Calculated properties

zinc-blende BiGa; PBE+D3; bulk modulus: 41 GPa
Li6S2HI in C2; MACE-MPA-0 (machine-learned potential); bulk modulus: 27 GPa
HgBa2Ca2Fe3O8 in P4/mmm; PET-OMat-S (machine-learned potential); bulk modulus: 67 GPa
wurtzite ZnS; PBEsol; bulk modulus: 78 GPa [observed: bulk modulus = 76 GPa (single crystal)]
MoTiN2 in P-3m1, trigonal; PBEsol; bulk modulus: 335 GPa
In4Se3S in P-6m2; PET-MAD-S 1.6+D3(BJ) (machine-learned potential); bulk modulus: 30 GPa
rutile SnO2 in P42/mnm; LDA; bulk modulus: 207 GPa [observed: bulk modulus = 205 GPa]
Ti2HfN3 in Immm, orthorhombic; SevenNet-0 (machine-learned potential); bulk modulus: 280 GPa
Co3NiPt in P3m1, trigonal; SevenNet-0 (machine-learned potential); bulk modulus: 180 GPa
SnSi5C4Ge2 in R3, rhombohedral; MACE-MPA-0 (machine-learned potential); bulk modulus: 126 GPa
MgB2F8 in P-3m1; PBE+D3(BJ); bulk modulus: 26 GPa
zinc-blende SiGe; LDA; bulk modulus: 86 GPa
Cu5Co3 in P-6m2; SevenNet-l3i5 (machine-learned potential); bulk modulus: 164 GPa
PbSi2S in Cm, monoclinic; LDA; bulk modulus: 23 GPa
Ta2As3 in C2/m, monoclinic; SevenNet-l3i5 (machine-learned potential); bulk modulus: 103 GPa
cadmoselite (CdSe); PW91; bulk modulus: 46 GPa [observed: bulk modulus = 53 GPa]